Computed values

ordered In₀.₁₂₅Ga₀.₈₇₅Te₀.₃₇₅Se₀.₆₂₅ (P3m1, trigonal), ε_biax = -1.5% in the (0001) plane; r²SCAN50; theoretical band gap: 3.10 eV
Na₆CdS₄ (P6₃mc, hexagonal); hybrid DFT (HSE06); theoretical band gap: 3.03 eV; vs observed: band gap = 2.92 eV (diffuse reflectance)
Ni₃Al₅ (C2/m, monoclinic), under biaxial strain of +3% in the (001) plane, other dimensions fixed; DFT (r2SCAN); theoretical band gap: 0.00 eV
CrVO4-type AlPO₄; hybrid DFT (HSE06); theoretical band gap: 7.32 eV; vs observed: AlPO4 (phase not stated): optical gap = 8.1 eV
Ca₂RhAlO₆ (C2/m, monoclinic); vdW-DF2; theoretical band gap: 0.00 eV
NiSc (Pm3̄m, cubic); DFT (r2SCAN); theoretical band gap: 0.00 eV
beta-GaSe (P63/mmc), +2% uniaxial strain along [11-20], other dimensions held; r²SCAN-L; theoretical band gap: 1.16 eV; vs observed: unstrained GaSe (P63/mmc): band gap = 2.0 eV
RuWO4 (I41md); hybrid DFT (HSE06); theoretical band gap: 0.78 eV
Sn₃S₄Se₂, 2D slab; DFT (LDA); theoretical band gap: 0.88 eV
CoPt3 (P4/mmm); PBEsol+DMFT; theoretical band gap: 0.00 eV
NbTe₂ (P6₃/mmc, hexagonal); vdW-DF2; theoretical band gap: 0.00 eV; vs observed: NbTe2 (phase not stated): band gap = 0 eV (metallic, no gap)
Hg2Zn3Se3Te2 (R3m); vdW-DF-cx; theoretical band gap: 0.00 eV
Nb₂MoSe₄Te₂ (P3m1, trigonal), uniaxially strained by -1.5% along [11̄00]; r²SCAN+rVV10; theoretical band gap: 0.00 eV
4H-GeC (P6₃mc, hexagonal); RS-DDH; theoretical band gap: 2.99 eV
MgZnBiSbN₄ (Pc, monoclinic); hybrid DFT (HSE06); theoretical band gap: 1.66 eV
C₁₈Br₂F₁₀N₂S₂ (P2₁/c, monoclinic), 8 GPa; HSE06+D3; theoretical band gap: 2.48 eV